Task: estimate the DFT-PBEsol result for La$_{2}$CoAlO$_{6}$ (P4/mmm, tetragonal) (remark: doubtful).
Answer: net magnetic moment 0.12 μB per atom

Q: What does rigid-ion Morse (force field) give for ordered Sn$_{0.5}$Ge$_{0.5}$O$_{2}$ (Cmmm, orthorhombic) (-0.5% biaxial strain in the (001) plane) (remark: without LO-TO splitting)?
A: The highest zone-center phonon frequency is 929 cm⁻¹.

Task: estimate the DFT-PBE result for NaBiO$_{2}$ (C2/c, monoclinic) (+1.5% uniaxial strain along [001]).
Answer: mean electron effective mass 0.44 electron masses

Q: What does DFT-PBE give for W$_{3}$VGeSi$_{7}$ (I4mm, tetragonal)?
A: The formation energy is -0.30 eV per atom.

Q: What does DFT-PBE give for ordered Sn$_{0.125}$Si$_{0.875}$C (R3m, rhombohedral)?
A: The formation energy is -0.06 eV per atom.

Q: What does DFT-PBE give for InGaBAs$_{3}$ (P3m1, trigonal)?
A: The volume is 22.2 Å³ per atom.

In experiments on NiSi (Pnma), the volume is 12.09 Å³/atom (diffraction).
Q: What does DFT-PBEsol give for orthorhombic NiSi (Pnma, orthorhombic)?
A: The volume is 11.8 Å³ per atom.

Task: estimate the PBE+D4 result for AlB$_{7}$N$_{6}$P$_{2}$ (Cm, monoclinic) (at 1.5 GPa).
Answer: mean electron effective mass 0.64 electron masses